Computed values

Q: What does DFT-PBEsol give for PtCu2Al3 (Fmm2, No. 42)?
A: The volume is 14.0 Å³ per atom.

Task: estimate the PBE+D3(BJ) result for zinc-blende GaSb (F-43m) (+2% uniaxial strain along [001]).
Answer: volume 29.6 Å³ per atom

Q: What does DFT-r2SCAN give for fluorite-type strontium fluoride (+1% (110) biaxial strain)?
A: The volume is 16.4 Å³ per atom.
In experiments on unstrained SrF2 (Fm-3m), the volume is 16.26 Å³/atom (diffraction).

Q: What does DFT (LDA) give for villiaumite (sodium fluoride) (under an applied pressure of 6 GPa)?
A: The volume is 10.6 Å³ per atom.
When NaF (Fm-3m) at ambient pressure is measured, the volume is 12.49 Å³/atom (341 K, diffraction).

Task: estimate the DFT (LDA) result for GeSi3 (R3m, No. 160) (under an applied pressure of 1 GPa).
Answer: volume 19.9 Å³ per atom

Q: What does DFT-PBE give for Ti3Ta2Ru4Cu (P4mm, No. 99)?
A: The volume is 15.1 Å³ per atom.

Task: estimate the SevenNet-0 (machine-learned potential) result for B1 lithium chloride (+3% (111) biaxial strain).
Answer: volume 17.6 Å³ per atom
In experiments on unstrained LiCl (Fm-3m), the volume is 17.00 Å³/atom (diffraction).

Task: estimate the DFT-PBE result for 2H-elemental silver.
Answer: volume 17.9 Å³ per atom
Measurements on it find a volume of 17.81 Å³/atom (diffraction).

Q: What does DFT-PBEsol give for Re2Cr (P-3m1, No. 164) (+1.2% (10-10) biaxial strain)?
A: The volume is 13.9 Å³ per atom.

Q: What does MS2 give for L12 Fe3Ge?
A: The volume is 11.8 Å³ per atom.
When Fe3Ge (P63/mmc) is measured, the volume is 12.21 Å³/atom (diffraction).

Q: What does DFT-PBE give for ZnHgSeTe (Pmm2, No. 25)?
A: The volume is 30.0 Å³ per atom.

Q: What does CHGNet 0.3.0+D3(BJ) (machine-learned potential) give for TiZrS4 (P-3m1, No. 164) (+1.2% (0001) biaxial strain)?
A: The volume is 20.7 Å³ per atom.

Task: estimate the PET-OMAD-S (machine-learned potential) result for TiTaRuCu (F-43m, No. 216) (-0.8% (001) biaxial strain).
Answer: volume 14.7 Å³ per atom

Task: estimate the rigid-ion Morse (force field) result for Zn2SnGeO6 (R3, No. 146) (+1% (0001) biaxial strain).
Answer: volume 10.6 Å³ per atom

Task: estimate the DFT (LDA) result for NdAlGe (I41md) (-1.2% biaxial strain in the (001) plane).
Answer: volume 20.8 Å³ per atom

Q: What does DFT-r2SCAN give for AlTaO4 (Cmmm) (at 9 GPa)?
A: The volume is 10.0 Å³ per atom.
When AlTaO4 (C2/m) at ambient pressure is measured, the volume is 11.73 Å³/atom (diffraction).

Q: What does MACE-MPA-0 (machine-learned potential) give for CuAu-ordered InGaSb2 ([100] axis strained uniaxially by +2.4%)?
A: The volume is 33.2 Å³ per atom.

Task: estimate the DFT-PBE result for Pd4GeSi3 (P2_1/m, No. 11).
Answer: volume 15.6 Å³ per atom

Task: estimate the WC result for CuPt-ordered InGaAs2 (R3m, No. 160).
Answer: volume 26.0 Å³ per atom

Q: What does PET-MAD-S 1.6 (machine-learned potential) give for LiAsF6 (R-3)?
A: The volume is 13.3 Å³ per atom.

Task: estimate the EAM (force field) result for Fe2CoPdNi4 (Pmmm, No. 47) ([010] axis strained uniaxially by -1.5%).
Answer: volume 11.7 Å³ per atom

Q: What does DFT-PBEsol give for Zr2CN (R-3m, No. 166) (+0.5% (0001) biaxial strain)?
A: The volume is 12.4 Å³ per atom.

Q: What does optB88-vdW give for tantalum metal (Im-3m, No. 229)?
A: The volume is 18.2 Å³ per atom.
In the lab, Ta (Im-3m) shows a volume of 18.06 Å³/atom (diffraction).

Q: What does PET-MAD-S 1.6+D3(BJ) (machine-learned potential) give for Ga2TeSe (P-6m2, No. 187) (under an applied pressure of 4 GPa)?
A: The volume is 24.5 Å³ per atom.